First-principles data

According to rev-vdW-DF2, W2S3Te (P3m1) (+0.5% uniaxial strain along [1-100]) has a calculated VBM–CBM gap of 0.46 eV.
According to HSE06@PBE, 3C-carborundum (+2% uniaxial strain along [001]) has a calculated VBM–CBM gap of 2.14 eV. In the lab, unstrained SiC (3C, F-43m) shows a band gap of 2.39 eV (298 K).
At the GGA-PBEsol level, VMoB4 (Pmmm) shows a calculated VBM–CBM gap of 0.00 eV.
At the PBE0@PBE level, cadmium monosulfide (P6$_3$mc) (at 1.5 GPa) shows a calculated VBM–CBM gap of 2.68 eV. When CdS (phase not stated) at ambient pressure is measured, the band gap is 2.43 eV (298 K, direct, bulk value).
At the LDA level, PdNi$_3$Sn$_4$ (Pm) (+3% biaxial strain in the (100) plane, other dimensions held) shows a calculated VBM–CBM gap of 0.00 eV.
At the HSE06@PBE level, ordered In$_{0.5}$Al$_{0.5}$P (R3m) (on the lattice of GaAlP2) shows a calculated VBM–CBM gap of 1.79 eV. In experiments on In0.5Al0.5P (zincblende random alloy, F-43m), the smallest direct gap is 2.6 eV (film, low-temperature optical absorption).
At the PBE0 level, SOD-magnesium monoxide shows a calculated VBM–CBM gap of 5.16 eV. In experiments on MgO (Fm-3m), the band gap is 8.0 eV (probably optical gap).
At the GW (G0W0@PBE) level, t-hafnium(IV) oxide (-3% biaxial strain in the (001) plane) shows a calculated VBM–CBM gap of 6.28 eV. In the lab, unstrained HfO2 (amorphous) shows a band gap of 5.7 eV (electron energy loss spectroscopy).
At the WC level, wurtzite LiF (P63mc) (-1% biaxial strain in the (11-20) plane) shows a calculated VBM–CBM gap of 7.40 eV. Experiment gives unstrained LiF (rock salt, Fm-3m) a band gap of 13.7 eV (mostly low-temperature values).
According to GGA-PBEsol, GeSi$_2$O$_6$ (C222) (+3% biaxial strain in the (010) plane) has a calculated VBM–CBM gap of 4.34 eV.
At the PW91 level, hafnium(IV) sulfide (P4$_2$/nmc) shows a calculated VBM–CBM gap of 0.68 eV. Experimentally, HfS2 (phase not stated) has a band gap of 2.0 eV (bulk).
At the MS2 level, PtPdSi$_4$ (R$\bar{3}$m) shows a calculated VBM–CBM gap of 0.00 eV.
At the r²SCAN+rVV10 level, PbSnSSe (P$\bar{6}$m2) (at 0.5 GPa) shows a calculated VBM–CBM gap of 0.37 eV.
According to GGA-PBE, lead niobate (R3) has a calculated VBM–CBM gap of 2.68 eV.
According to r²SCAN+D4, a nanosheet of ordered In$_{0.5}$Ga$_{0.5}$S$_{0.5}$Se$_{0.5}$ has a calculated VBM–CBM gap of 1.79 eV.
According to GW (G0W0@PBE), cubic SrZrO3 (Pm-3m) (at 6 GPa) has a calculated VBM–CBM gap of 5.05 eV.
At the r²SCAN level, scandium orthoniobate (Cmmm) (+2.4% biaxial strain in the (010) plane) shows a calculated VBM–CBM gap of 2.40 eV. Experimentally, unstrained ScNbO4 (monoclinic wolframite-type, P2/c) has a band gap of 4.8 eV (powder, UV-vis diffuse reflectance).
At the WC level, Pt$_2$Cu$_2$Al (I4/mmm) shows a calculated VBM–CBM gap of 0.00 eV.
According to HSE03, Ge2Sb2Te5 (P-1) (P-1 order with 50% unlike pairs) has a calculated VBM–CBM gap of 0.40 eV. In the lab, Ge2Sb2Te5 (phase not stated) shows an optical gap of 0.5 eV (polycrystal, optical absorption).
At the HSE06 level, Sr$_3$Zr$_3$In$_2$C$_2$ (P$\bar{4}$m2) shows a calculated VBM–CBM gap of 0.00 eV.
According to PBE+D3, ordered CuIn$_{0.5}$Al$_{0.5}$O$_2$ (P$\bar{3}$m1) has a calculated VBM–CBM gap of 0.61 eV.
At the GGA-PBE level, molybdenum (+1.5% biaxial strain in the (001) plane) shows a calculated VBM–CBM gap of 0.00 eV. When unstrained Mo (Im-3m) is measured, the band gap is 0 eV (a metal, no gap).
According to GW (G0W0@PBEsol), ordered Na$_{1.5}$Li$_{1.5}$Sb (P3m1) (on the lattice of Na3Li3As2) has a calculated VBM–CBM gap of 1.28 eV.
According to GGA-PBEsol, PbCaTi$_2$O$_6$ (R3m) (-1% biaxial strain in the (0001) plane) has a calculated VBM–CBM gap of 2.33 eV.
At the HSE06 level, Sc$_2$Ge$_2$Te$_5$ (P$\bar{3}$m1) (+0.5% biaxial strain in the (11-20) plane) shows a calculated VBM–CBM gap of 1.12 eV.
According to GGA-PBEsol, SrBiO$_2$I (Cmcm) (+1% biaxial strain in the (010) plane) has a calculated VBM–CBM gap of 2.71 eV.
According to HSE06, zirconium(IV) selenide (P4$_2$/nmc) has a calculated VBM–CBM gap of 1.17 eV. Measurements on ZrSe2 (P-3m1) find a band gap of 1.18 eV.
According to GGA-PBE, InGaSb2 (P3m1) (-4.5% uniaxial strain along [0001], other dimensions held) has a calculated VBM–CBM gap of 0.00 eV. Experimentally, unstrained Ga0.5In0.5Sb (alloy, F-43m) has a band gap of 0.34 eV.
According to MS2, TiFe$_2$Co$_2$Ni$_7$ (P$\bar{4}$m2) has a calculated VBM–CBM gap of 0.00 eV.
At the GW (G0W0@PBE) level, Tl3AsSe3 (R3m) shows a calculated VBM–CBM gap of 1.22 eV. Experimentally, it has a band gap of 1.3 eV.
According to HSEsol, zinc-blende SiGe (F-43m) has a calculated VBM–CBM gap of 1.08 eV. As measured, Si0.5Ge0.5 (alloy, amorphous) has an optical gap of 1.45 eV (film, hydrogenated a-Si,Ge:H, about 50 at.% Ge, glow discharge, Tauc plot).
At the GGA-PBEsol level, lead(II) zirconate (Amm2) shows a calculated VBM–CBM gap of 2.54 eV.